## SnGe2SiO8 (Cmm2)
revTPSS results
calculated widest DOS gap near the Fermi level E_F: 1.929 eV
calculated energy of the lowest unoccupied state relative to the highest occupied state: 1.929 eV

## Al2PAs (R3m), S substituting for P, 1 in 7
PBEsol results
calculated widest DOS gap near the Fermi level E_F: 1.232 eV
calculated energy of the lowest unoccupied state relative to the highest occupied state: 0.000 eV

## InAlN2 (P3m1), neutral aluminum vacancy (site 2 of 2), 32-atom supercell
r²SCAN0 results
remark: doubtful: the moment doesn't fit the electron count, so bands are partly filled on this k-mesh
calculated widest DOS gap near the Fermi level E_F: 2.011 eV
calculated energy of the lowest unoccupied state relative to the highest occupied state: 0.000 eV
total spin moment m_s of the cell: 2 μ_B
maximum local spin moment: 0.477 μ_B
measured: Al0.5In0.5N (alloy, wurtzite, P63mc): optical gap = 2.56 eV (film, sputtered on sapphire, degenerate n-type 10^20-10^21 cm-3, Burstein-Moss shifted)

## In2Al3As5 (C2), neutral arsenic vacancy (site 3 of 3), 40-atom supercell
PBEsol+D3(BJ) results
calculated widest DOS gap near the Fermi level E_F: 0.747 eV
calculated energy of the lowest unoccupied state relative to the highest occupied state: 0.000 eV

## SnGeO4 (Cmmm), neutral oxygen vacancy (next to 1 Ge and 2 Sn), 24-atom supercell
HSE06 results
remark: doubtful
calculated widest DOS gap near the Fermi level E_F: 2.418 eV

## tetragonal scheelite BiVO4
PBE0 results
calculated widest DOS gap near the Fermi level E_F: 3.986 eV
calculated energy of the lowest unoccupied state relative to the highest occupied state: 3.986 eV

## HfZr3O8 (I-42m), Nb substituting for Zr (site 1 of 2), 1 in 6
SCAN results
calculated widest DOS gap near the Fermi level E_F: 3.056 eV
calculated energy of the lowest unoccupied state relative to the highest occupied state: 0.815 eV

## Mg3CdZn2O6 (Cm)
HSE06@PBE results
calculated widest DOS gap near the Fermi level E_F: 2.919 eV
calculated energy of the lowest unoccupied state relative to the highest occupied state: 2.919 eV

## γ-Ge3N4 (Fd-3m), indium substitutional on germanium (4-fold site), 16.7% In doping
r²SCANh results
calculated widest DOS gap near the Fermi level E_F: 2.036 eV
calculated energy of the lowest unoccupied state relative to the highest occupied state: 0.000 eV
total spin moment m_s of the cell: 1 μ_B
maximum local spin moment: 0.156 μ_B

## hexagonal Na3Sb (P63/mmc)
RPBE results
calculated widest DOS gap near the Fermi level E_F: 0.514 eV
calculated energy of the lowest unoccupied state relative to the highest occupied state: 0.514 eV
measured: band gap = 1.1 eV (hexagonal, n-type photocathode)

## Na4SiGeO6 (Cm)
HSE06 results
calculated widest DOS gap near the Fermi level E_F: 5.330 eV
calculated energy of the lowest unoccupied state relative to the highest occupied state: 5.330 eV

## calcite-type CoCO3, copper substitutional on cobalt, 1 out of 8
PW91 results
remark: doubtful: the moment doesn't fit the electron count, so bands are partly filled on this k-mesh
calculated widest DOS gap near the Fermi level E_F: 0.848 eV
calculated energy of the lowest unoccupied state relative to the highest occupied state: 0.000 eV

## HgSnCO (R3m)
PBE0 results
calculated widest DOS gap near the Fermi level E_F: 1.018 eV
calculated energy of the lowest unoccupied state relative to the highest occupied state: 1.018 eV

## Zr2O3Se (Pmm2), hafnium substitutional on zirconium (next to 6 O), 1 out of 8
HSE06@PBE results
calculated widest DOS gap near the Fermi level E_F: 2.554 eV
calculated energy of the lowest unoccupied state relative to the highest occupied state: 2.554 eV

## HgZnS2 (P6_3mc), indium substitutional on mercury, 1 out of 8
r²SCAN+D3(BJ) results
calculated widest DOS gap near the Fermi level E_F: 0.662 eV
calculated energy of the lowest unoccupied state relative to the highest occupied state: 0.000 eV

## YBi2O4Cl (P4/mmm), Cd substituting for Bi, 12.5% Cd
PBEsol results
calculated widest DOS gap near the Fermi level E_F: 1.631 eV
calculated energy of the lowest unoccupied state relative to the highest occupied state: 0.000 eV
measured: undoped YBi2O4Cl (P4/mmm): band gap = 2.5 eV (powder, diffuse reflectance)